Computed values

With r²SCAN, we obtain for PdPbSe2O6 [C2/c] a ΔEf of -0.9 eV/atom.

With PBEsol+U+SOC, we obtain for NpBr3 [P63/m] (biaxially strained by +0.8% in the (0001) plane) a maximum site-projected spin moment of 3.690 μ_B and a largest magnitude of the atomic orbital moment μL of 2.671 μ_B.

Calculations on C8H28F6N2O4V2 [P-1] with DFT-LDA yield a maximum site-projected spin moment of 0.960 μ_B.

Calculations on Ag2MgBaAs2O8 [P-3] with HSE yield a calculated min. direct gap of 4.090 eV.

Calculations on KH2PO3S [Cm] (+1% biaxial strain in the (001) plane) with GGA-PBEsol yield an average volume per atom of 14 Å³ per atom. In the lab, unstrained KH2PO3S (Cm) shows a volume of 14.40 Å³/atom (293 K, diffraction).

Calculations on Sn2Ru [I4/mcm] (-1.6% uniaxial deformation along [100]) with GGA-PBEsol yield an average volume per atom of 19 Å³ per atom. In the lab, unstrained Sn2Ru (I4/mcm) shows a volume of 19.37 Å³/atom (diffraction).

With DFT-LDA, we obtain for Ta2Se [P4/nmm] a N(E) within ~0.2 eV of EF of 0.652 states/eV per atom.

With HSE06+D3(BJ), we obtain for C9H5N [P-1] an average volume per atom of 11 Å³ per atom. Experiment gives it a volume of 11.57 Å³/atom (173 K, diffraction).

With GGA-PBEsol, we obtain for BePb4SSe4 [I4/m] a hole effective mass mh* harmonically averaged over directions of 0.290 m_e.

Calculations on Pd5Mo [Cmmm] with DFT-LDA yield a N(E) within ~0.2 eV of EF of 0.899 states/eV per atom.

With GGA-PBEsol, we obtain for Ta3Hf2Mo3C8 [P2/m] a crystallographic density Dx of 12.23 g/cm^3, a mean distance to the closest neighbouring atom of 2.201 Å, a cell length a of 5.443 Å, a lattice parameter b of 3.136 Å, a c lattice constant of 10.37 Å and a lattice parameter β (conventional cell) of 100.1 deg.

Calculations on SnBa [P4/mmm] with PET-OMat-S (machine-learned potential) yield an average volume per atom of 38 Å³ per atom. When SnBa (Cmcm) is measured, the volume is 38.53 Å³/atom (diffraction).

With HSE, we obtain for Mn3AsCl2Br [Pm] a maximum site-projected spin moment of 4.545 μ_B.

Calculations on Pt8Rh [I4/mmm] (uniaxial ε_[001] = +1.5%, ε⊥ = 0) with GFN1-xTB (tight binding) yield an energy relative to the unstrained structure of 3.152 meV atom⁻¹ and a uniaxial stress σ (positive in tension) of 2.845 GPa.

With DFT-LDA, we obtain for NpS [Fm-3m] (remark: without LO-TO splitting) a maximum zone-center phonon frequency (no LO-TO splitting) of 319 cm^-1.

Calculations on C8H6I4 [P-1] (P = 1.5 GPa) with DD-r²SCANH yield a calculated band-gap energy of 3.8 eV.

With PET-OMat-S (machine-learned potential), we obtain for HfZrAl2N4 [R3m] an elastic constant C44 of 149.6 GPa, a VRH Poisson's ratio of 0.247, an aggregate compressional wave velocity VP of 7.444 km/s, a polycrystalline transverse sound velocity of 4.316 km/s and an elastic-constant Debye temperature TD of 655.0 K.

Calculations on ordered Mg0.2Zn0.8O [Immm] with rigid-ion Morse (force field) (remark: without LO-TO splitting) yield a maximum zone-center phonon frequency (no LO-TO splitting) of 670 cm^-1.

Calculations on Zn5Be2S7 [R3m] (biaxially strained by +3% in the (0001) plane, cell otherwise fixed) with HSE yield an electron effective mass of 0.25 m_e.

Calculations on Zr2MoN [Immm] with DFT-LDA yield a N(E) within ~0.2 eV of EF of 0.736 states/eV per atom and a mean magnitude of the group velocity on the Fermi surface of 3.068 10⁵ m/s.

With r²SCAN+D3(BJ), we obtain for IrTeBr [C2/m] (remark: doubtful) a cell length a of 13.33 Å.

With r²SCAN+SOC, we obtain for FeRh5 [P4/mmm] (remark: not the ground state) a net magnetization of 0.5 μB per atom.

Calculations on PtGeTe [Pca21] with GGA-PBEsol yield an average volume per atom of 20 Å³ per atom.

With MACE-MPA-0 (machine-learned potential), we obtain for InAu2Ag6 [Immm] (remark: without LO-TO splitting) a maximum zone-center phonon frequency (no LO-TO splitting) of 127 cm^-1.